Computed values

| Crystal | Symmetry | experiment | Theory | Result |
|---|---|---|---|---|
| HfGe2 | P6_222, no. 180 | HfGe2 (Cmcm): volume 18.03 Å³/atom (diffraction) | PBEsol | cell volume per atom 17.2 Å³/atom |
| TiWBi | P4/nmm, no. 129 | - | r2SCAN | bulk modulus K 57 GPa |
| Bi3ScS6 | Ia-3, no. 206 | - | r2SCAN+rVV10, with faces that a learned potential relaxed and DFT didn't | E_form of a 5 nm particle from MLFF-relaxed slabs not re-relaxed in DFT -0.760 eV atom⁻¹ |
| Ti9Ta7N24 | R-3, no. 148 | - | r2SCAN | total magnetic moment per atom 0.00 μB/atom |
| B8 AlAs | - | AlAs (zincblende, F-43m): band gap 2.15 eV (300 K, indirect) | r2SCAN+rVV10 | calculated energy gap 0.00 eV |
| ErRh3Be2 | Imma, no. 74 | - | PBEsol | cell volume per atom 13.7 Å³/atom |
| RbLi2Sc3O6 | P-3m1, no. 164 | - | r2SCAN+rVV10 | G 70 GPa; E 174 GPa |
| Cs3AsSe4 | Pnma, no. 62 | - | HSE06+D3 | calculated lowest direct bandgap 2.55 eV; bandgap calculated with spin–orbit coupling (SOC) 2.52 eV; density 4.53 g/cm3; energy above the lowest-energy combination of other phases -42 meV/atom |
| K2MgBr4 | Pbam, no. 55 | - | r2SCAN+rVV10 | heat of formation -1.85 eV atom⁻¹ |
| YAu4 | I4/m, no. 87 | - | r2SCAN | calculated energy gap 0.00 eV |
| hexagonal-diamond Ge(10-12) surface | P6_3/mmc, no. 194 | Ge (Fd-3m): surface energy 1.06 J/m² ({111} implied) | r2SCAN | surface energy σ 1.16 J/m² |
| Ti6In2Al2N3 | R-3m, no. 166 | - | r2SCAN | heat of formation -1.14 eV atom⁻¹ |
| NaLiS | P4/nmm, no. 129 | - | HSE06 | calculated energy gap 4.21 eV |
| MgZnAl2GeTe3 | P2_1, no. 4 | - | HSE06 | heat of formation -0.52 eV atom⁻¹ |
| BeB2N2 | P3m1, no. 156 | - | r2SCAN | calculated lowest direct bandgap 3.85 eV |
| K2Ba3Hf2O5ClF5 | P4mm, no. 99 | - | HSE06 | calculated lowest direct bandgap 5.33 eV |